DFT results

GGA-PBEsol run on ZrN (P63/mmc), neutral N vacancy, under +1.5% of biaxial strain in the (0001) plane, 36-atom cell finished: mean outward NN displacement Δr around the defect = 0.050 Å, largest host-atom relaxation distance = 0.100 Å
optB88-vdW run on ordered Si1.5Sn0.25Ge0.25C (P1, No. 1) finished: calculated energy gap = 0.0 eV
GGA-PBE run on Ni, (111) facet, d_slab = 4.1 Å finished: work function = 5.0 eV; vs expt.: work function 5.4 eV (single crystal, (111) face, photoemission)
DFT-LDA run on ordered In0.2Ga0.8P (R3m, No. 160) finished: calculated energy gap = 1.1 eV
rVV10 run on α-GeS, ultrathin sheet, 2 monolayers finished: IP = 5.1 eV; vs expt.: GeS (orthorhombic layered, Pnma): ionisation energy 5.74 eV (XPS)
GGA-PBEsol run on MgScGaO4 (R3m, No. 160), neutral scandium vacancy, simulation box of 28 atoms finished: total magnetic moment per cell = 3.001 μB, max. atomic spin moment ms = 0.518 μB
MEAM (force field) run on Fe4Co6MnNi5 (Fmmm, No. 69) (remark: doubtful: the cell and its end members may not have kept one structure) finished: alloy formation enthalpy from the Pmmm parent compounds Fe2Co3Ni3 and Fe2Co3Mn3 = -1.810 meV per atom
GGA-PBEsol run on RuRh (R-3m, No. 166), (11-20) facet, d_slab = 5.3 Å finished: calculated energy gap = 0.0 eV
GGA-PBE run on GaAl3N3P (P3m1, No. 156), (11-20) facet, d_slab = 8.3 Å finished: calculated energy gap = 0.6 eV
HSE06@PBE run on MoSeTe (C2/m, No. 12), ultrathin sheet, 2 monolayers finished: IP = 5.1 eV
PET-OMAD-S (machine-learned potential) run on Be3Cu (C2/m, No. 12) finished: volume per atom = 9 Å³ per atom
r²SCAN run on Si4Ge3C (P-43m) finished: N(E) within ~0.4 eV of EF = 0.059 states/eV per atom
DFT-LDA run on fcc Co, (111) facet, d_slab = 4.1 Å finished: work function = 5.3 eV; vs expt.: Co (fcc, Fm-3m): work function 5 eV
r²SCAN run on TaSi2, film with its surfaces parallel to the (0001) planes, about 9 Å thick, with tungsten in place of the outermost tantalum finished: work function = 4.6 eV
r²SCAN run on Zr2InC MAX phase, neutral indium vacancy, 32-atom simulation cell, with respect to the elemental phases (remark: doubtful: it includes the strain energy of another functional's geometry) finished: E_f = 2.7 eV
PET-OMAD-S (machine-learned potential) run on ordered Mg0.2Zn0.8Te (R3m, No. 160) finished: K0 = 45 GPa
Stillinger-Weber (force field) run on ZnSe, (110) facet, d_slab = 8.0 Å finished: surface energy = 1.0 J/m2; vs expt.: surface energy 0.6 J/m² ((110) face, fracture energy, fracture experiments)
HSE06@PBE run on orthorhombic MgSiN2 (Pna21), (100) surface, 13.2 Å film finished: calculated direct gap Eg,dir = 3.652 eV; vs expt.: MgSiN2 (Pna21): smallest direct gap 6.35 eV (film, optical transmittance)
GGA-PBEsol run on Al2BP3 (I-4m2), (100) surface, 3.6 Å film finished: IP = 5.3 eV
MACE-MPA-0 (machine-learned potential) run on Ni2InSb (Pmn21, No. 31), (100) facet, d_slab = 5.7 Å finished: surface energy = 1.0 J/m2
DFT-LDA run on AuP2I (Pmma, No. 51) (remark: doubtful: it includes the strain energy of another functional's geometry) finished: formation energy per atom = 0.0 eV per atom
HSEsol run on CaCdBi4O12 (Pm, No. 6), neutral oxygen vacancy (site 6 of 8), simulation box of 36 atoms finished: calculated maximum bandgap in the neighbourhood of the Fermi energy = 1.067 eV, calculated HOMO-LUMO energy gap ΔEHL = 1.067 eV
GGA-PBEsol run on ordered W0.5Mo0.5S2 (P-6m2, No. 187) finished: calculated maximum bandgap in the neighbourhood of the Fermi energy = 0.773 eV, calculated HOMO-LUMO energy gap ΔEHL = 0.773 eV; vs expt.: W0.5Mo0.5S2 (alloy, P63/mmc): band gap 1.4 eV (photoluminescence at ambient conditions)
GGA-PBEsol run on Ge3N4 (I-43d), neutral N vacancy, 28-atom cell finished: mean outward NN displacement Δr around the defect = -0.100 Å, largest host-atom relaxation distance = 0.127 Å
PET-OMAD-S (machine-learned potential) run on wurtzite ZnTe (P63mc, No. 186) finished: volume per atom = 28 Å³ per atom; vs expt.: volume 27.59 Å³/atom (diffraction)
GGA-PBEsol run on CuPt-ordered Ga0.5Al0.5As (R3m, No. 160), (11-20) facet, d_slab = 8.0 Å finished: IP = 5.2 eV
GGA-PBE run on TaWCN (Pmm2, No. 25) finished: K0 = 359 GPa
HSE run on ScGaIn2O6 (R3, No. 146) finished: calculated energy gap = 4.3 eV
PBE0 run on ZrO2 (P42/nmc, No. 137) finished: calculated energy gap = 6.5 eV; vs expt.: band gap 5.8 eV (tetragonal)
r2SCAN+D3(BJ) run on ordered Hf0.5Ti0.5SSe (P2/m, No. 10), ultrathin sheet, 2 monolayers finished: cleaving energy = 0.4 J/m2
GGA-PBEsol run on CoNiGeSi (P21/m), (010) surface, 6.5 Å film finished: average nearest-neighbor distance = 2.241 Å, film thickness (nucleus to nucleus) = 4.936 Å, minimum nearest-neighbour distance = 2.193 Å
HSE03 run on zinc-blende BSb, (110) facet, d_slab = 9.2 Å finished: conduction band minimum below the vacuum level = 4.3 eV